DFT results

NaHg2AlO4 in P-421c by r2SCAN+rVV10 → density 7.58 g/cm³, cohesive energy 3.78 eV/atom
Pt2GaGeSe8 in C2/m, neutral V_{Se}, Se-rich limit by r2SCAN+D4 → formation energy 0.79 eV
beta-manganese(IV) oxide in P42/mnm by r2SCAN+rVV10 → largest atomic moment 2.38 μB, magnetisation 0.00 T, lead of parallel spins over the best other order -60 meV per magnetic atom [experimental value: ordered moment = 2.34 μB (rutile, for Mn, neutron scattering)]
Ag14Sb12O37 in R3 by DFT (LDA) → net magnetic moment 0.00 μB per atom
MnAuB in Cmcm, (010) surface plane by DFT-r2SCAN → work function 4.74 eV
1T-niobium(IV) telluride by optB86b-vdW → formation energy -0.42 eV per atom
ZrRe12Tc12Ge4 in I-43m by DFT-r2SCAN → net magnetic moment 0.00 μB per atom
altaite (lead monotelluride) by r2SCAN+rVV10 → bulk modulus 45 GPa [experimental value: bulk modulus = 41.1 GPa (single crystal, 303.2 K, from single-crystal elastic constants)]